With PET-OMat-S (machine-learned potential), we obtain for Al$_{2}$CTe (space group P$\bar{4}$m2) a volume of 19 Å³/atom.
With PBEsol, we obtain for LiRuF$_{6}$ (space group P312) (remark: without LO-TO splitting) a highest zone-center phonon frequency of 641 cm-1.
With SevenNet-0+D3(BJ) (machine-learned potential), we obtain for CaAgI$_{2}$Br (space group C2) (remark: without LO-TO splitting) a highest zone-center phonon frequency of 178 cm-1.
Calculations on KHCl$_{2}$ (space group R$\bar{3}$m) with r2SCAN yield a hole mass (harmonic mean over directions) of 2.032 m_e.
Calculations on SrCaZnGa (space group Amm2) with PBEsol yield a lowest optical phonon at the zone centre (negative if imaginary) of 101.8 cm⁻¹.
Calculations on Sr2MnSnO6 (space group I4/m) (+1.2% biaxial strain in the (001) plane) with DD-r2SCANH yield a computed band gap of 2.1 eV.
Calculations on Ti$_{2}$Pb (space group P6$_{3}$/mmc) with r2SCAN yield a volume of 19 Å³/atom.
Calculations on TiNb$_{2}$Mo$_{3}$ (space group Cmmm) with PET-OMat-S (machine-learned potential) yield a formation energy of -0.1 eV/atom.
Calculations on BeGaAlTe4 (space group I-4) (-0.8% biaxial strain in the (001) plane) with HSE06 yield a lowest optical phonon at the zone centre (negative if imaginary) of 72.05 cm⁻¹.
With MACE-MPA-0+D3(BJ) (machine-learned potential), we obtain for Sb$_{4}$Se$_{3}$ (space group R$\bar{3}$m) (-1% uniaxial strain along [1-100]) an energy relative to the unstrained cell of 0.295 meV/atom and a uniaxial stress, positive in tension of -0.347 GPa.
Calculations on Pt$_{2}$B (space group P6$_{3}$/mmc) (+1.12% shear strain between [0001] and [11-20]) with HSE06 yield a density of states within about 0.2 eV of the Fermi level of 0.488 states/eV per atom, an energy relative to the unstrained cell of -0.072 meV/atom and a shear stress of -0.087 GPa.
With HISS+SOC, we obtain for In$_{3}$GaSeS$_{3}$ (space group Pm) (-3% biaxial strain in the (001) plane) a computed band gap of 2.8 eV.
With HSE06, we obtain for Ag$_{5}$Sn (space group P$\bar{6}$2m) (+2% biaxial strain in the (0001) plane) a density of states within about 0.2 eV of the Fermi level of 0.289 states/eV per atom and a mean in-plane stress, positive in tension of 2.678 GPa.
With r2SCAN, we obtain for NbGe (space group P2$_{1}$3) a volume of 17 Å³/atom.
Calculations on LaPtIn$_{3}$ (space group I4mm) with BEEF-vdW yield a lowest optical phonon at the zone centre (negative if imaginary) of 36.81 cm⁻¹.
With SevenNet-0 (machine-learned potential), we obtain for ScHfS (space group P4/nmm) a bulk modulus of 96 GPa.
With rMS-RPBEl, we obtain for Pd$_{5}$GaP (space group P4/mmm) a density of states within about 0.2 eV of the Fermi level of 0.112 states/eV per atom.
Calculations on Ge$_{2}$PtS$_{6}$ (space group C2/m) with rVV10 (remark: doubtful) yield a mean electron effective mass of 0.58 m_e.
Calculations on Sr$_{2}$Ca$_{2}$P$_{2}$S (space group I4/mmm) with r2SCAN-L yield a hole mass (harmonic mean over directions) of 0.565 m_e.
Calculations on CaGe$_{4}$O$_{9}$ (space group C2) (-0.5% biaxial strain in the (010) plane) with PBE0-1/3 yield a computed band gap of 6.8 eV.
With r2SCAN, we obtain for ScGa$_{3}$Al$_{2}$N$_{6}$ (space group P$\bar{4}$m2) a mean electron effective mass of 0.29 m_e.
With r2SCAN, we obtain for ZrRhAl$_{5}$ (space group P4/mmm) a phonon-limited resistivity at 300 K of 11 μΩ cm.
With HSE06, we obtain for Cu$_{2}$GeSTe$_{2}$ (space group Imm2) a volume of 24 Å³/atom.
With TASK, we obtain for Ba$_{6}$S$_{5}$Te (space group C2/m) a hole mass (harmonic mean over directions) of 0.844 m_e.
Calculations on Hf2TaN (space group Cmmm) (on the lattice of Hf2ZrN) with HSE06 (remark: doubtful) yield a mean Fermi velocity of 4.793 10⁵ m/s.
In the lab, unstrained CdTe (F-43m) shows a highest zone-centre phonon of 141 cm⁻¹ (Raman scattering). Calculations on zinc-blende CdTe (space group F-43m) (-0.8% uniaxial strain along [110]) with PBEsol (remark: without LO-TO splitting) yield a highest zone-center phonon frequency of 143 cm-1.
Calculations on Ca$_{2}$Au$_{3}$ (space group P$\bar{3}$m1) with HSE06 yield a volume of 26 Å³/atom.
Calculations on PbSi3 (space group P-4m2) (on the lattice of SnSi3) with PBEsol yield a density of states within about 0.2 eV of the Fermi level of 0.066 states/eV per atom.
Calculations on Al5BN6 (space group P31m) (+2% uniaxial strain along [0001]) with HSE06 yield a computed band gap of 6.0 eV.
Calculations on Fe2CoGe (space group C2/m) with PBEsol (remark: doubtful: it relaxed to a cell whose proportions differ from the given one's by over 8%) yield a volume of 11 Å³/atom.
Calculations on ilmenite CoMnO$_{3}$ with AM05+SOC yield a density of states within about 0.2 eV of the Fermi level of 0.616 states/eV per atom, a largest spin moment on one atom of 2.650 μB and a largest orbital moment on one atom, in size of 0.128 μB.
With SG4, we obtain for Rb$_{2}$Li$_{2}$ThO$_{4}$ (space group C2/m) a volume of 16 Å³/atom.